Computed values

Compound & Symmetry & Case & Functional & Remark & Result & expt. \\
\hline
Pt$_2$GeSi & No. 26 & - & GGA-PBE & - & unit cell dimension a 3.688 Å; b lattice parameter 6.098 Å; c lattice constant 5.748 Å; D$_{calc}$ 12.61 g/cm³; ⟨d$_{NN}$⟩ 2.450 Å; closest atom–atom distance 2.406 Å & - \\
TiS3 & P21/m & - & r2SCAN+D3(BJ) & - & unit cell dimension a 4.980 Å; b lattice parameter 3.396 Å; c lattice constant 8.781 Å & a = 4.968, b = 3.401, c = 8.81 Å (295 K, powder X-ray diffraction, on the paper's own axes) \\
ε-HfH$_2$ & - & neutral H self-interstitial, 48-atom supercell & r²SCAN & - & density of electronic states g(E) within roughly 0.4 eV on either side of the Fermi level 0.187 states/eV per atom & - \\
CaMgSi & No. 62 & substitutional Ta impurity at the Ca site, site fraction 1/8 & GGA-PBEsol & - & unit cell dimension a 7.128 Å; b lattice parameter 4.301 Å; c lattice constant 8.357 Å; ⟨d$_{NN}$⟩ (dopant site, 11-fold coordination) 3.094 Å; change in cell volume per atom -4.343 % & - \\
TlSbPF & R3m & As substituting for Sb, 1 in 7 & HSE06@PBE & - & calculated largest spacing between adjacent energy levels near the Fermi level 1.086 eV; calculated electronic gap between occupied and empty levels 1.086 eV & - \\
Al4 Co1 Cu2 Ir1 & Cmm2 & neutral point defect Ir$_{Cu}$, periodic cell with 32 atoms & GGA-PBE & doubtful & density of electronic states g(E) within roughly 0.4 eV on either side of the Fermi level 0.210 states/eV per atom & - \\
Hf$_2$GeSiO$_8$ & No. 12 & - & DFT-LDA & - & orientationally averaged effective hole mass (harmonic average) 1.676 m₀ & - \\
MoRuCoPtSi$_8$ & No. 10 & - & WC & doubtful: it includes the strain energy of another functional's geometry & mixing enthalpy with respect to P2/m Ru$_2$CoPtSi$_8$ and P2/m Mo$_2$CoPtSi$_8$ 24.14 meV/atom & - \\
Ca2Au2Pb & P4/mbm & In substituting for Pb, 1 in 6 & DFT-LDA & - & unit cell dimension a 7.828 Å; c lattice constant 3.752 Å; ⟨d$_{NN}$⟩ (dopant site, 14-fold coordination) 3.382 Å; change in cell volume per atom -0.457 % & - \\
GeC & No. 8 & substitutional Sb impurity at the Ge site (site 5 of 5), site fraction 1/15 & AM05 & doubtful: it includes the strain energy of another functional's geometry & ΔE$_{sub}$ 3.04 eV & - \\
Sn$_2$GeC & No. 115 & - & PET-OMAD-S (machine-learned potential) & - & mixing enthalpy with respect to F$\bar{4}$3m SnC and F$\bar{4}$3m SnGe 194.1 meV/atom & - \\
corundum-type In$_2$O$_3$ & No. 167 & substitutional Zn impurity at the In site, site fraction 1/12 & GGA-PBEsol & - & unit cell dimension a 5.489 Å; c lattice constant 14.50 Å; ⟨d$_{NN}$⟩ (dopant site, 6-fold coordination) 2.121 Å; change in cell volume per atom -1.410 % & - \\